Calculations on TiCl4 (P2/c) with PBE+D3(BJ) yield a volume of 25.1 Å³/atom. Measurements on TiCl4 (P21/c) find a volume of 29.62 Å³/atom (150 K, diffraction).

Calculations on rhombohedral InHg (R-3m) with PET-OMat-S (machine-learned potential) yield a volume of 27.0 Å³/atom. As measured, InHg (R-3m) has a volume of 24.25 Å³/atom (diffraction).

Calculations on rhombohedral Bi2Te2Se (R3m) with PBE+D3(BJ) yield a volume of 31.6 Å³/atom.

Calculations on monoclinic ordered Ge0.5Si0.5O2 (C2) with PBEsol+D3 yield a volume of 14.4 Å³/atom.

Calculations on trigonal CuPtCo (P3m1) with GGA-PBEsol yield a volume of 12.6 Å³/atom.

Calculations on rhombohedral InZnScO4 (R3m) with GGA-PBEsol yield a volume of 12.5 Å³/atom.

With GGA-PBEsol, we obtain for hexagonal Sn2SbBr (P-6m2) a volume of 30.8 Å³/atom.

Calculations on trigonal AgYSe2 (P3m1) with LDA yield a volume of 24.5 Å³/atom.

With GGA-PBEsol, we obtain for cubic antiperovskite Ca3NBi a volume of 22.9 Å³/atom. As measured, it has a volume of 23.36 Å³/atom (diffraction).

With LDA, we obtain for cubic Ca4SiI4 (P-43m) a volume of 39.7 Å³/atom.

Calculations on TiRhCoAl (P4mm) with GGA-PBEsol yield a volume of 13.0 Å³/atom.

With PET-MAD-S 1.6+D3(BJ) (machine-learned potential), we obtain for trigonal H2P2ZrO6 (P-3m1) a volume of 12.8 Å³/atom. Experiment gives it a volume of 12.89 Å³/atom (diffraction).

With PET-OMat-S+D3(BJ) (machine-learned potential), we obtain for monoclinic HfSSe (Cm) a volume of 23.0 Å³/atom.

With GGA-PBE, we obtain for GaAlN2 (Pmn21) a volume of 11.2 Å³/atom.

Calculations on Zr2Ti2VN5 (Imm2) with SevenNet-l3i5 (machine-learned potential) yield a volume of 10.6 Å³/atom.

Calculations on trigonal Al2InP3 (P3m1) with rVV10 yield a volume of 20.1 Å³/atom.